Simulation summary

[TASK] alpha-CaF2: computed Eg (direct) = 10.46 eV; vs measured: smallest direct gap = 12.1 eV (far-UV reflectance)
[PBEsol] Br1 Ca3 Cl2 Sb1 (P4/mmm, tetragonal): hole effective mass (harmonic mean over directions) = 0.335 mₑ, Voigt–Reuss–Hill shear modulus = 21.96 GPa, Hill-averaged Young's modulus = 54.41 GPa, second-order elastic constant C11 = 82.23 GPa, second-order elastic constant C12 = 9.74 GPa
[PET-MAD-S 1.6 (machine-learned potential)] LaZrAgN (Cmcm): compression modulus = 81 GPa
[HSE06] Mn1 Pd1 Sb4 (P2/m, monoclinic), ferromagnetic alignment: net magnetic moment μ = 0.4 μB per atom
[PBEsol] ordered In0.5Al0.25Ga0.25Se (P1, triclinic), -1.6% biaxial strain parallel to (010): computed Eg (direct) = 0.708 eV
[LAK] K2 O1 (Pnma, orthorhombic): median optical transition energy = 7.333 eV
[PBEsol] Cr7 Ge1 (I4/mmm, tetragonal) (remark: doubtful): heat of formation = 0.0 eV atom⁻¹
[HSE06] Mg2 Pb5 Se2 Te5 (R3m, rhombohedral), +1% biaxial strain parallel to (0001): computed Eg (direct) = 0.971 eV, E_strained − E_unstrained = 1.330 meV atom⁻¹, mean in-plane stress (negative in compression) = 0.703 GPa
[r2SCAN] La1 Ru4 Sb12 (Im-3, cubic): atomic volume = 24 Å³ per atom
[GW (G0W0 from r2SCAN)] Sc3InO6 (R3): E_onset (α = 10 μm⁻¹) = 6.188 eV, reflectance (589 nm) = 11.17 %, refractive index n (λ = 589 nm) = 2.004, extinction coefficient at 589 nm = 0.000, refractive index n (λ = 193 nm) = 2.932, extinction coefficient at 193 nm = 0.376
[HSE06] Ni1 Pd1 Zr2 (Pmc2_1, orthorhombic): atomic volume = 18 Å³ per atom
[rVV10] Ag1 Cu1 O4 Se1 (I-4, tetragonal) (remark: without LO-TO splitting): highest optical phonon frequency at Γ = 653 cm^-1
[PBEsol] Ag1 Sb1 Sr1 (P-6m2, hexagonal): lowest zone-centre optic mode frequency (negative when imaginary) = 32.42 cm^-1
[PBEsol] Ge1 W7 (I4/mmm, tetragonal): heat of formation = 0.1 eV atom⁻¹
[PET-OMAD-S (machine-learned potential)] Mo1 O8 Pb1 Tl2 W1 (R3m, rhombohedral) (remark: without LO-TO splitting): highest optical phonon frequency at Γ = 927 cm^-1
[N12] F6 Mo1 Zn1 (R-3, rhombohedral): net magnetic moment μ = 0.2 μB per atom
[HSE06] Zr2Nb2CN (P3m1): density of states within about 0.2 eV of the Fermi energy = 0.460 states/eV per atom
[GFN1-xTB (tight binding)] B1 P1 (P6_3/mmc, hexagonal), -1.5% biaxial strain parallel to (0001): atomic volume = 16 Å³ per atom; vs measured: unstrained B1 P1 (F-43m): volume = 11.68 Å³/atom (diffraction)
[LDA] Hf5Co4Ge (P4/mmm) (remark: doubtful: it includes the strain energy of another functional's geometry): heat of formation = -0.4 eV atom⁻¹
[SOGGA] Ge3 Ti1 (Cmcm, orthorhombic) (remark: doubtful: it includes the strain energy of another functional's geometry): heat of formation = -0.4 eV atom⁻¹
[rev-vdW-DF2] TeSeO4 (C2): heat of formation = -0.9 eV atom⁻¹
[rVV10] Au2 Cl1 F3 (C2, monoclinic), C2 ordering, 38% unlike pairs: density = 7.216 g/cm³, mean nearest-neighbour (NN) spacing = 2.129 Å, lattice parameter along the a axis = 12.30 Å, cell length b = 6.705 Å, c = 6.205 Å, interaxial angle β in the conventional cell = 119.0 deg
[SCAN0] Ga2 P2 Sr1 (P6_3/mmc, hexagonal), fixed SrAl2P2 cell: computed band gap Eg = 1.5 eV
[GW (G0W0 from r2SCAN)] Bi6 S2 Te7 (C2/m, monoclinic): computed band gap Eg = 0.7 eV
[r2SCAN] Ba1 O6 Pb1 Sn2 (Amm2, orthorhombic), -1% biaxial strain parallel to (001): distance from Ba to its farthest first-shell neighbor = 3.023 Å, strain along the (001) plane normal = 0.911 %
[PBEsol] Mo4 Zr1 (I4/m, tetragonal): computed band gap Eg = 0.0 eV
[PBEsol+DMFT] MgTi2N (C2/m): largest long-lived d-shell local moment in the paramagnetic state = 0.148 μB, highest instantaneous on-site magnetic moment of the d electrons = 1.581 μB, quasiparticle mass renormalization = 1.220
[HSE12s] Co3 Mn3 Ni2 (Immm, orthorhombic), +2% biaxial strain parallel to (100): density of states within about 0.2 eV of the Fermi energy = 0.528 states/eV per atom, spin polarisation of the electronic states near the Fermi level = -63.09 %, largest atomic spin magnetic moment = 3.852 μB
[PBEsol] In2 Zn5 (R-3m, rhombohedral), fixed In2Si5 cell: computed band gap Eg = 0.0 eV
[PBEsol] Ca1 Re1 Sb2 (P4/nmm, tetragonal): heat of formation = -0.2 eV atom⁻¹
[r2SCAN] Au1 Ni1 Rh4 Zn6 (I4/mmm, tetragonal): density of states within about 0.4 eV of the Fermi energy = 0.396 states/eV per atom
[r2SCAN] C3 Si4 Sn5 (Pm, monoclinic), fixed Ge5Si4C3 cell: mean nearest-neighbour (NN) spacing = 1.965 Å